Calculated properties

PBEsol run on Cu4AlGa3Te8 (space group P1) finished: calculated bandgap energy = 0.3 eV; vs lab value: CuAl0.25Ga0.75Te2 (alloy, I-42d): band gap 1.34 eV (nanostructure)